Calculated properties

## TaNb5As3P3 in Imm2
HSE06 results
density of states within about 0.4 eV of the Fermi level: 0.159 states/eV per atom

## Al3 Ca3 Sn2 Zn1 in P31m, #157, substitutional Sb on the Sn site, 1 of 12 replaced
LDA results
density of states within about 0.4 eV of the Fermi level: 0.355 states/eV per atom

## MnSnSe4 in P2/m, sheet, 3 layers
LDA results
density of states within about 0.2 eV of the Fermi level: 0.371 states/eV per atom
spin polarisation near the Fermi level: -1.27 %
largest spin moment on one atom: 2.881 μB

## B1 Nb1 V1 in I4/mmm, #139, (001) face, film thickness 19.5 Å
rVV10+SOC results
theoretical band gap: 0.00 eV

## Ag8 In3 in C2/m, #12, (110) face, film thickness 7.4 Å
BEEF-vdW results
remark: doubtful
density of states within about 0.2 eV of the Fermi level: 0.394 states/eV per atom

## Co1 Rh1 in P4/mmm, #123
BEEF-vdW results
lowest optical phonon at the zone centre (negative if imaginary): 157.7 cm⁻¹

## Sr2SiO4 in P21/m, (110) surface, 7.7 Å film
HISS results
electron affinity: 0.80 eV

## As1 Ga3 In3 Sb5 in P3m1, #156, neutral vacant In site (site 1 of 3), 36-atom cell, chemical potentials of the pure elements
r2SCAN results
remark: doubtful
defect formation energy: 2.38 eV

## Ag1 Ga1 Zn2 in P4/mmm, #123, (110) face, film thickness 7.2 Å
HISS results
density of states within about 0.2 eV of the Fermi level: 0.253 states/eV per atom

## Mg1 O6 Si2 Sn1 in R3, #146, 2D sheet, 1-layer slab
r2SCAN+D3(BJ) results
cleavage energy: 0.28 J/m2

## CsCl-type RuSi in Pm-3m, #221, substitutional W on the Si site, 1 of 16 replaced
r2SCAN+SOC results
density of states within about 0.4 eV of the Fermi level: 0.343 states/eV per atom

## Cd1 Pb3 Te4 in Cmmm, #65
PET-OMAD-S (machine-learned potential) results
energy of formation: -0.34 eV/atom

## Ge2 Mg3 in P4_32_12, #96, (101) face, film thickness 9.9 Å
optB86b-vdW results
remark: doubtful: it includes the strain energy of another functional's geometry
surface energy: 0.78 J/m2

## Al2 In1 N3 in Cc, #9, neutral vacant N site (site 1 of 3), 36 atoms/cell
r2SCAN results
largest shift of a host atom: 0.277 Å

## Y3GeTe2 in P-3m1, neutral H interstitial, 24-atom cell, from the pure elements
r2SCAN results
defect formation energy: 0.07 eV

## As2 Rh2 Sr1 in P2_1/c, #14, (001) face, film thickness 12.6 Å
PBEsol results
density of states within about 0.2 eV of the Fermi level: 0.381 states/eV per atom

## RhCo3Ni2 in P3m1, (11-20) surface, 7.6 Å film
HSE06 results
remark: doubtful: the run may have ended in a false, metastable or unconverged electronic or spin state
work function: 4.27 eV

## Ir3 V1 in Pm-3m, #221, (311) face, film thickness 6.9 Å
r2SCAN+SOC results
remark: doubtful: it includes the strain energy of another functional's geometry
surface energy: 3.41 J/m2

## Hf2 Ni3 Pt3 in P6_3/mmc, #194, neutral Pt on the Hf site (site 2 of 2), 48 atoms/cell
r2SCAN results
mean outward shift of the defect site's first shell of neighbours: -0.008 Å
largest shift of a host atom: 0.030 Å

## S2 Se2 Sn1 Zn2 in P2, #3
HSE06 results
median energy of the optical transitions: 6.586 eV
energy of mixing from Zn2SnSe4 and Zn2SnS4 in the P-42m structure: 5.459 meV/atom

## Cu2 Pd1 Sc2 in I4/mmm, #139, (100) face, film thickness 9.9 Å
r2SCAN results
mean distance to the nearest neighbour: 2.632 Å
distance between the film's outermost nuclei: 8.268 Å
shortest distance between two atoms: 2.496 Å

## Ag4 Al3 Co1 in Pmm2, #25
WC results
density of states within about 0.4 eV of the Fermi level: 0.459 states/eV per atom

## K3NaS2O8 in P-3m1, neutral S vacancy, 28-atom cell
PBEsol results
theoretical widest gap near the Fermi level: 2.327 eV
theoretical gap between filled and empty levels: 1.722 eV

## Bi3 In1 Se6 in P2_1/m, #11
r2SCAN results
lattice constant a: 12.52 Å
lattice constant b: 4.163 Å
lattice constant c: 12.74 Å

## Bi1 O3 Y1 in R3c, #161, substitutional Br on the O site, Br doping level: 8.33%
r2SCAN results
net spin moment of the cell: 0.998 μB
largest spin moment on one atom: 0.385 μB

## Al3 As1 Sb2 in P6_3mc, #186, (10-10) face, film thickness 3.7 Å
HSE06 results
mean distance to the nearest neighbour: 2.508 Å
distance between the film's outermost nuclei: 2.238 Å
shortest distance between two atoms: 2.393 Å

## Pt1 Si2 Ti1 in Pmn2_1, #31, (100) face, film thickness 4.0 Å
HSE06 results
remark: doubtful: it includes the strain energy of another functional's geometry
surface energy: 1.26 J/m2

## β-InSe
PET-OMAD-S+D3(BJ) (machine-learned potential) results
volume: 27.5 Å³/atom

## Nb1 O6 Sc1 Sr2 in C2/m, #12
r2SCAN+rVV10 results
theoretical widest gap near the Fermi level: 3.466 eV
theoretical gap between filled and empty levels: 3.466 eV

## Te12 Ti3 Zr1 in Cm, #8
HSE06+D3(BJ) results
remark: doubtful: it includes the strain energy of another functional's geometry
energy of formation: -0.65 eV/atom

## O4 Sc1 V1 in P2/c, #13, (010) face, film thickness 10.4 Å
HISS results
theoretical band gap: 4.53 eV
experimental value: bulk O4 Sc1 V1 (I41/amd): optical gap = 3.49 eV (77 K, lowest band of the luminescence excitation spectrum)

## Mg2ZrTi, (110) film, about 8 Å thick, with Ag for the outermost Mg
r2SCAN results
net moment: 0.27 μB/atom